Simulation summary

DFT-LDA gives ordered Cd0.25Zn0.75Se0.5Te0.5 (Pm, no. 6) a calculated band gap E_g of 0.41 eV. When MgSiN2 (wurtzite-type superstructure, orthorhombic, Pna21) is measured, the band gap is 5.6 eV (powder, X-ray absorption and emission spectroscopy). rSCAN predicts that MgSiN2 (magnesium silicon nitride) (R3m, no. 160) has a calculated band gap E_g of 2.09 eV. HSE06@PBE predicts that ordered Sn0.5Ge0.25Si0.25O2 (P2/m, no. 10) (+3% (001) biaxial strain) has a calculated band gap E_g of 2.92 eV. HSE03 gives IrCo3Si4 (R3, no. 146) a calculated band gap E_g of 0.00 eV. PBE0+D4 gives ordered Mg0.6Zn0.4O (R-3m, no. 166) a calculated band gap E_g of 4.98 eV. revPBE predicts that ScTlSe2 (R-3m, no. 166) has a calculated band gap E_g of 0.43 eV. Experimentally, SiO2 (quartz, P3121) has a band gap of 9.3 eV (single crystal, 298 K, indirect). GW (G₀W₀@PBEsol) gives ideal β-cristobalite silica a calculated band gap E_g of 8.62 eV. Measurements on In0.5Al0.5N (alloy, wurtzite, P63mc) find an optical gap of 2.56 eV (film, sputtered on sapphire, degenerate n-type 10^20-10^21 cm-3, Burstein-Moss shifted). HSE06@PBE gives ordered In0.5Al0.5N (P3m1, no. 156) (+0.5% (0001) biaxial strain) a calculated band gap E_g of 2.06 eV. Experimentally, unstrained LiF (NaCl structure, Fm-3m) has a band gap of 13.6 eV. HSE06@PBE predicts that LiF (Fm-3m) (+1% biaxial strain in the (001) plane) has a calculated band gap E_g of 10.91 eV. LDA (VWN) gives GeIn2Sb2Te7 (P3m1, no. 156) a calculated band gap E_g of 0.00 eV. In the lab, unstrained GaN (wurtzite, P63mc) shows a band gap of 3.39 eV (298 K). PBE0@PBE predicts that wurtzite gallium nitride (+2% uniaxial strain parallel to [1-100]) has a calculated band gap E_g of 3.73 eV. HSE06 hybrid DFT predicts that Cd2STe (P3m1) (+1.5% biaxial strain in the (0001) plane, other dimensions held) has a calculated band gap E_g of 0.69 eV. HSEsol predicts that K2CdSiSe4 (I-4) (+1.5% uniaxial strain along [110], other dimensions held) has a calculated band gap E_g of 2.74 eV. In experiments on unstrained W2C (hexagonal), the band gap is 0 eV (a metal, no gap). DFT (PBEsol) gives anti-CdI2-type ditungsten carbide (+0.8% (0001) biaxial strain) a calculated band gap E_g of 0.00 eV. WC predicts that Ga2AlN2Sb (P3m1, no. 156) has a calculated band gap E_g of 0.00 eV. r2SCAN meta-GGA gives NiFe (R-3m) a calculated band gap E_g of 0.00 eV. DFT (PBEsol) predicts that an isolated sheet of CoCrS2Br2 (isotropic in-plane strain of +0.8%) has a calculated band gap E_g of 0.00 eV. GW (G₀W₀@PBE) gives Li2ScSbS4 (C2/m, no. 12) a calculated band gap E_g of 2.05 eV. DFT (PBE) gives Sb2Se2Te (R3m, no. 160) (-1.5% (0001) biaxial strain) a calculated band gap E_g of 0.35 eV. DFT-LDA predicts that LiVNBr (P-6m2, no. 187) (at a pressure of 2 GPa) has a calculated band gap E_g of 0.00 eV. revTPSS predicts that KScF4 (potassium tetrafluoroscandate) (I-4m2, no. 119) has a calculated band gap E_g of 6.32 eV. In the lab, SnO2 (rutile, P42/mnm) at ambient pressure shows a band gap of 3.6 eV (single crystal). HSE06@PBE predicts that pyrite-type SnO2 (Pa-3) (at 4 GPa) has a calculated band gap E_g of 2.37 eV. When unstrained Ba2CdB6O12 (R-3) is measured, the band gap is 4.59 eV (powder, UV-vis-NIR diffuse reflectance). rev-vdW-DF2 gives Ba2CdB6O12 (R-3) (+3% shear strain between [1-100] and [0001]) a calculated band gap E_g of 4.19 eV. HSE06@PBE gives ordered Ba0.5Ca0.5ZrO3 (Pmm2, no. 25) a calculated band gap E_g of 5.20 eV.